* manganese arsenide Mn3As (space group Cmcm): r2SCAN (remark: not the ground state) volume 15.8 Å3/atom
* ordered InAs0.375Sb0.625 (space group C222): SevenNet-l3i5 (machine-learned potential) volume 26.6 Å3/atom
* C13H16Ru (space group P-1): r2SCAN+D3(BJ) volume 8.3 Å3/atom; vs lab value: volume = 8.54 Å³/atom (100 K, diffraction)
* Hf-Au-Zn compound HfAu5Zn4 (space group P4/mmm): MACE-MPA-0 (machine-learned potential) volume 16.8 Å3/atom
* copper tantalum vanadium telluride Cu6TaVTe8 (space group P-4m2): r2SCAN volume 26.1 Å3/atom
* lithium ytterbium silver antimonide LiYbAg2Sb2 (space group P-3m1), -3% biaxial strain parallel to (0001): r2SCAN volume 21.5 Å3/atom
* Hf3Mo2C2N3 (space group R3m), pressure: 2.5 GPa: r2SCAN volume 11.4 Å3/atom
* BiSbTe (space group P4/nmm): r2SCAN volume 30.9 Å3/atom
* calcium platinum boride CaPt6B2 (space group P6/mmm): PBEsol volume 16.1 Å3/atom
* N (space group C222_1), pressure: 1.5 GPa: rev-vdW-DF2 volume 16.7 Å3/atom
* Mo-Mn-Ir compound Mo3MnIr4 (space group Cmmm): PET-OMat-S (machine-learned potential) volume 14.5 Å3/atom
* ordered GaSb0.5As0.5 (space group Pmn2_1): r2SCAN volume 25.7 Å3/atom